Computed values

| crystal | space group | system | theory | remark | result | experimental value |
|---|---|---|---|---|---|---|
| Al<sub>3</sub>FeLu<sub>2</sub> | R-3m | - | r2SCAN+DMFT at 600 K with a fixed double counting | - | magnetic-ion share of the DMFT DOS at the gap edge where that share is smaller (0 if gapless or if a wide band sets the gap) 0.00 % | - |
| AlBa<sub>3</sub>P<sub>3</sub> | Cmce | - | diffusion Monte Carlo on cohesion (with LDA's fixed nodes) | - | atomisation energy per atom calculated with diffusion QMC 4.02 eV per atom | - |
| CHfTi<sub>2</sub> | Cmmm | (100) face | r2SCAN | - | surface energy σ 1.98 J/m^2 | - |
| chalcopyrite MgSiAs2 | I-42d | (102) surface | r2SCAN+rVV10 | - | surface energy σ 0.87 J/m^2 | - |
| Au<sub>2</sub>C<sub>2</sub>NbTi<sub>3</sub> | P3m1 | - | the RPA on formation and cohesion (on r2SCAN's orbitals) | from hcp Ti | random-phase-approximation (RPA) formation energy -0.61 eV per atom | - |
| CuGa<sub>2</sub>Ti<sub>3</sub> | Cmmm | - | r2SCAN | - | ΔE<sub>f</sub> -0.41 eV per atom | - |
| Cl<sub>6</sub>VZr | P-31m | wavelength: 589 | HSE06 with independent particles, at 589 nm | - | HSE06 refractive index at 589 nm (for photon energies below the direct gap) 2.00; refractive-index anisotropy Δn at 589 nm from the HSE06 electronic structure (when below the direct energy gap) 0.443 | - |
| cubic K2SnCl6 | Fm-3m | - | r2SCAN+rVV10 | - | average volume per atom 26.8 Å³/atom | volume = 27.45 Å³/atom (diffraction) |
| PtVO4 | I41md | - | HSE06 | - | calculated minimum direct band gap 2.36 eV | - |
| MnVO4 | Imma | - | r2SCAN+U | - | average volume per atom 10.6 Å³/atom | - |
| tetragonal spinel CuMn<sub>2</sub>O<sub>4</sub> | - | (110) face | r2SCAN | - | surface energy σ 0.56 J/m^2 | - |
| Rh2Al5 | P63/mmc | - | PBEsol+DMFT at 600 K with a fixed double counting | - | magnetic-ion share of the DMFT DOS at the gap edge where that share is smaller (0 if gapless or if a wide band sets the gap) 0.00 % | - |
| Ho<sub>2</sub>NiSi | Amm2 | - | r2SCAN | - | ΔE<sub>f</sub> -0.68 eV per atom | - |
| Rb3Hg4Bi2 | C2/m | (111) surface | r2SCAN+rVV10 | - | WF 3.15 eV | - |
| CNNaS | Pnma | - | r2SCAN+rVV10 | - | ΔE<sub>f</sub> -0.45 eV per atom | formation enthalpy = -41.73 kcal/mol (thiocyanate, 298 K) |
| O<sub>3</sub>SrZn<sub>2</sub> | Immm | - | r2SCAN+rVV10 | - | ΔE<sub>f</sub> -2.12 eV per atom | - |
| FeNiAs | Pm | - | r2SCAN | - | average volume per atom 12.9 Å³/atom | - |
| CaGe<sub>2</sub>Ni<sub>2</sub> | I4/mmm | - | r2SCAN | - | average volume per atom 16.4 Å³/atom | - |
| BeZnSi2P4 | I-4 | - | HSE06 | - | calculated minimum direct band gap 1.97 eV | - |
| AgNi<sub>4</sub>Sc | F-43m | - | r2SCAN | - | calculated band gap E<sub>g</sub> 0.00 eV | - |
| AcNaS<sub>2</sub> | I4<sub>1</sub>/amd | - | HSE06 | - | calculated minimum direct band gap 3.67 eV | - |
| CaPt4Ge2 | P42/mnm | - | r2SCAN | - | average volume per atom 17.3 Å³/atom | - |
| BaCu2Te2 | Pnma | - | r2SCAN+rVV10 | - | total magnetic moment per atom 0.00 Bohr magnetons per atom | - |
| CoO<sub>4</sub>P | Cc | - | r2SCAN+U+rVV10 | - | calculated band gap E<sub>g</sub> 1.73 eV | - |